According to HSE06, LiAgSe (lithium silver selenide) (space group P6₃/mmc, hexagonal) has a calculated smallest direct gap of 0.727 eV. According to PBEsol+SOC, Cs₂AuH₅ (cesium gold hydride) (space group I4mm, tetragonal) (remark: doubtful: it includes the strain energy of another functional's geometry) has a formation energy of -0.21 eV per atom. At the HISS level, Ni2P (space group P-62m) shows a density of states within about 0.2 eV of the Fermi level of 0.335 states/eV per atom. According to PET-MAD-S 1.6 (machine-learned potential), SnGe₅C₂ (space group R3m, rhombohedral) has a lowest optical phonon at the zone centre (negative if imaginary) of 43.87 cm⁻¹. At the PET-OMAD-S (machine-learned potential) level, MgMo₂O₄ (magnesium molybdenum oxide) (space group Fd3̄m, cubic) (at a pressure of 12 GPa) (remark: without LO-TO splitting) shows a highest zone-center phonon of 804 cm⁻¹. According to PBEsol, Cs₂NaTaTe₂Se₂ (space group C2, monoclinic) has a formation energy of -0.88 eV per atom. According to r2SCAN, TaAs₂ (tantalum arsenide) (space group P1̄, triclinic) has a volume of 18.1 Å³ per atom. At the r2SCAN level, NbIr (space group P4/mmm) (+0.8% biaxial strain in the (110) plane) shows a lattice constant a of 2.858 Å, a lattice constant c of 3.902 Å, a density of 14.86 g/cm³, a mean distance to the nearest neighbour of 2.795 Å, a shortest distance from Nb to its first shell of neighbours of 2.795 Å and a longest distance from Nb to its first shell of neighbours of 2.858 Å. In experiments on unstrained NbIr (L1_0, P4/mmm), the density is 15.2 g/cm³. In experiments on unstrained NbIr (P4/mmm), a = 2.848, c = 3.863 Å (diffraction). At the r2SCAN+SOC level, MoPt₃ intermetallic (space group I4/mmm, tetragonal) shows a density of states within about 0.2 eV of the Fermi level of 0.758 states/eV per atom and a mean Fermi velocity of 4.108 10⁵ m/s. According to r2SCAN, AuPd intermetallic (space group Pmmn, orthorhombic) has an electron-phonon coupling constant λ of 0.095 and an electrons' mean free path at 300 K of 38.65 nm. At the HSE06 level, Ca₂Y₂AgAuSe₂Te₄ (space group Amm2, orthorhombic) (fixed Sr₂Y₂AgAuSe₂Te₄ cell) shows a calculated smallest direct gap of 1.609 eV. According to HSE06, SiGeO₄ (space group C2/c, monoclinic) has a calculated band gap of 6.25 eV. According to PBEsol, Si2Ge3C (space group Imm2) has a volume of 17.8 Å³ per atom. At the GAM level, Na4AuBr3 (space group Cmmm) shows a lowest optical phonon at the zone centre (negative if imaginary) of 34.31 cm⁻¹, a mean electronic relative permittivity of 3.294 and a long-wavelength refractive index (mean over directions) of 1.815. At the PET-OMAD-S+D3(BJ) (machine-learned potential) level, CsKTe (space group P4/nmm) shows a formation energy of -1.06 eV per atom. According to PBEsol, L12 TiPd₃ has a volume of 14.5 Å³ per atom. In experiments on TiPd3 (Pm-3m), the volume is 13.94 Å³/atom (diffraction).